Simulation summary

We ran PBEsol on CdSTe₅Zn₅ (P3m1) and found that its V/N is 27 Å³ per atom.
As measured, O3Y2 (Ia-3) has a volume of 14.91 Å³/atom (diffraction). When A-type O₃Y₂ is calculated with PBE, the V/N is 14 Å³ per atom.
We ran PET-OMAD-S (machine-learned potential) on Ni5Ge3 (C2/c) (-2% uniaxial strain along [001]) and found that its E(ε) − E(0) is 2.461 meV/atom and its uniaxial normal stress (compression negative) is -3.238 GPa.
We ran PET-OMAD-S (machine-learned potential) on YInN2 (P21/m) and found that its isotropic shear modulus μ (Hill approximation) is 96.67 GPa, its isotropic Young's modulus in the Voigt–Reuss–Hill (VRH) scheme is 242.4 GPa, its highest zone-center phonon frequency of the computed cell is 560.6 cm⁻¹, its energy relative to the ordered Cmmm structure is 4.445 meV/atom, its ν_VRH is 0.254 and its longitudinal wave velocity of the polycrystalline aggregate is 6.409 km s⁻¹.
When C₅Hf₃Zr₂ (C2/m) (-1.6% uniaxial strain parallel to [001]) is calculated with PBE, the a is 10.94 Å, the b is 3.317 Å, the unit cell dimension c is 7.962 Å, the mass density is 10.22 g/cm³, the ⟨dNN⟩ is 2.322 Å and the shortest C–X distance (X in the first shell) is 2.318 Å.
When Ag2NiSn (Pm) (+0.75% biaxial strain in the (001) plane) is calculated with PET-OMat-S (machine-learned potential), the V/N is 17 Å³ per atom.
We ran MACE-MPA-0 (machine-learned potential) on Se₈Ti₃Zr (Cmmm) and found that its V/N is 24 Å³ per atom.
We ran PBE on SiSn (Pmm2) and found that its V/N is 28 Å³ per atom.
We ran Stillinger-Weber (force field) on Cd2HgZnS4 (P3m1) (-1.6% biaxial strain in the (0001) plane) and found that its E(ε) − E(0) is 5.420 meV/atom and its ⟨σ∥⟩ (tension positive) is -2.341 GPa.
We ran PBEsol on VO2(B) (C2/m) (-3% uniaxial strain along [100]) and found that its total magnetic moment per atom is 0.3 μB/atom.
We ran SCAN on BaO₆PbSrZr (F4̄3m) (remark: doubtful) and found that its reciprocal of the direction-averaged inverse hole effective mass is 1.304 m_e.
We ran AM05 on BaO₆Ru₂Sr (Amm2) (shear strain of +1.5% between the [001] and [010] directions) and found that its density of states N(E) averaged over approximately EF ± 0.2 eV is 0.598 states/eV per atom.